crystal, symmetry, case, method, remark, V/N [Å^3/atom], experiment
PtNiSi₂, Pmn2₁, uniaxial strain ε = +1.5% along [010], MACE-MPA-0 (machine-learned potential), -, 13.8, -
MnFePtPd, Pmmm, -, PET-OMat-S (machine-learned potential), not the ground state, 14.4, -
ZrSnGe₂O₈, Cmmm, -, PBE, -, 11.5, -
S, P3221, at 1.5 GPa, PBE+D3(BJ), -, 21.4, S (Fddd) at ambient pressure: volume 25.32 Å³/atom (diffraction)
NaLiNb₂O₆, R3, +3.6% isotropic strain within the (0001) plane, PBEsol, -, 12.0, -
RbBe2BO3F2, R32, -, MACE-MPA-0 (machine-learned potential), -, 13.4, "volume 12.53 Å³/atom (293 K, diffraction)"
B₂NP, P3m1, -, PBE, -, 8.9, -
GaB₅N₅P, P3m1, -, r2SCAN+D3(BJ), -, 9.3, -
Hf2Ti3Mo3N8, Pm, +1.5% uniaxial strain along [001], PET-MAD-S 1.6 (machine-learned potential), -, 10.4, -
PtNiCu₂, C2/m, under an applied pressure of 3 GPa, EAM (force field), -, 11.5, -
calcite-type manganese carbonate, -, -, r2SCAN, not the ground state, 10.3, "volume 10.29 Å³/atom (295 K, diffraction)"
Li3N, P6/mmm, +1% biaxial strain in the (0001) plane, PBEsol, -, 11.1, unstrained Li3N (P6/mmm): volume 11.36 Å³/atom (diffraction)
CdZnS₂, P4̄m2, under an applied pressure of 3 GPa, PBEsol, -, 21.0, -
Zn₂SSe, P4̄m2, +2.4% isotropic strain within the (110) plane, PBE, -, 22.2, -
ZnAl2O4 spinel, Fd-3m, +2.4% biaxial strain in the (001) plane, r2SCAN, -, 9.6, unstrained ZnAl2O4 (Fd-3m): volume 9.44 Å³/atom (diffraction)
TiNbO₄, I4̄m2, +2.4% isotropic strain within the (001) plane, CHGNet 0.3.0 (machine-learned potential), -, 12.7, -